Ag3Cu3Al2 (R-3m); EAM (force field) (remark: without LO-TO splitting); highest-frequency Γ mode without LO–TO splitting 241 1/cm
GaIn$_{2}$PSb$_{2}$ (P3m1); PET-OMAD-S (machine-learned potential) (remark: without LO-TO splitting); highest-frequency Γ mode without LO–TO splitting 301 1/cm
Sc2TiFeO6 (Amm2); MACE-MPA-0 (machine-learned potential) (remark: without LO-TO splitting); highest-frequency Γ mode without LO–TO splitting 735 1/cm
rock-salt TiN (Fm-3m), +1% uniaxial strain along [001]; PBE+D3(BJ)-ATM (remark: without LO-TO splitting); highest-frequency Γ mode without LO–TO splitting 534 1/cm
Ba2CaTeO6 (I4/m); LDA (remark: doubtful; without LO-TO splitting); highest-frequency Γ mode without LO–TO splitting 753 1/cm; vs experiment: Ba2CaTeO6 (Fm-3m): highest zone-centre phonon 748 cm⁻¹ (powder, Raman)
ordered Ta$_{2.5}$Nb$_{2.5}$Si$_{3}$ (I$\bar{4}$); MACE-MPA-0 (machine-learned potential) (remark: without LO-TO splitting); highest-frequency Γ mode without LO–TO splitting 479 1/cm
La$_{2}$S$_{2}$Te (P$\bar{3}$m1), on the lattice of Nd2S2Te; r2SCAN (remark: without LO-TO splitting); highest-frequency Γ mode without LO–TO splitting 276 1/cm
PbTiO$_{3}$ (lead titanate) (R3m), on the lattice of BaTiO3; MACE-MPA-0 (machine-learned potential) (remark: without LO-TO splitting); highest-frequency Γ mode without LO–TO splitting 561 1/cm; vs experiment: unstrained PbTiO3 (tetragonal, P4mm): highest zone-centre phonon 794 cm⁻¹ (single crystal, A1(LO3) mode, Raman)
Al$_{2}$NP (R3m), +2% biaxial strain in the (0001) plane; PET-OMat-S+D3(BJ) (machine-learned potential) (remark: without LO-TO splitting); highest-frequency Γ mode without LO–TO splitting 643 1/cm
Al$_{2}$InSb$_{3}$ (I$\bar{4}$m2), on the lattice of GaAl2Sb3; PBEsol (remark: without LO-TO splitting); highest-frequency Γ mode without LO–TO splitting 342 1/cm
GeSiO4 (Pmn21), +1.5% shear strain between [001] and [100]; rigid-ion Morse (force field) (remark: without LO-TO splitting); highest-frequency Γ mode without LO–TO splitting 1003 1/cm
InNa3Se2 (Pmmm); LDA (remark: without LO-TO splitting); highest-frequency Γ mode without LO–TO splitting 303 1/cm
alpha-quartz silica (P3$_{2}$21), +3.6% biaxial strain in the (0001) plane; PBEsol (remark: without LO-TO splitting); highest-frequency Γ mode without LO–TO splitting 1153 1/cm; vs experiment: unstrained SiO2 (P3221): highest zone-centre phonon 1157 cm⁻¹ (1.5 K, infrared reflectivity fit)
rock-salt cadmium selenide; PBEsol (remark: without LO-TO splitting); highest-frequency Γ mode without LO–TO splitting 99 1/cm; vs experiment: CdSe (P63mc): zone-centre TO phonon 173.8 cm⁻¹ (single crystal, A1 or E1 not distinguished, Raman scattering)
MgZn3GeO6 (R3m); rigid-ion Morse (force field) (remark: without LO-TO splitting); highest-frequency Γ mode without LO–TO splitting 831 1/cm
Cu$_{2}$Pt$_{7}$Co$_{3}$Fe$_{2}$ (P4mm); SevenNet-0 (machine-learned potential) (remark: without LO-TO splitting); highest-frequency Γ mode without LO–TO splitting 244 1/cm
PbGe2C3 (P3m1); PET-OMat-S (machine-learned potential) (remark: without LO-TO splitting); highest-frequency Γ mode without LO–TO splitting 713 1/cm
ordered KTa$_{0.5}$Nb$_{0.5}$O$_{3}$ (P4/mmm), +1% biaxial strain in the (110) plane, other dimensions held; PBEsol (remark: without LO-TO splitting); highest-frequency Γ mode without LO–TO splitting 777 1/cm
ordered K$_{0.5}$Li$_{0.5}$Te (P6$_{3}$/mmc), at 1.5 GPa; PBE+D4 (remark: without LO-TO splitting); highest-frequency Γ mode without LO–TO splitting 199 1/cm
AlN (Fm-3m); PBE (remark: without LO-TO splitting); highest-frequency Γ mode without LO–TO splitting 441 1/cm; vs experiment: AlN (F-43m): highest zone-centre phonon 646 cm⁻¹ (film, infrared spectroscopic ellipsometry)
V$_{5}$P$_{4}$Br$_{4}$ (Cm); MACE-MPA-0 (machine-learned potential) (remark: without LO-TO splitting); highest-frequency Γ mode without LO–TO splitting 303 1/cm
AlB2-type tantalum diboride (P6/mmm); PBEsol (remark: without LO-TO splitting); highest-frequency Γ mode without LO–TO splitting 814 1/cm
Sb$_{2}$S$_{2}$Te (I4/mmm), at 4 GPa; PBEsol (remark: without LO-TO splitting); highest-frequency Γ mode without LO–TO splitting 314 1/cm
WSTe (R3m); PET-OMat-S+D3(BJ) (machine-learned potential) (remark: without LO-TO splitting); highest-frequency Γ mode without LO–TO splitting 398 1/cm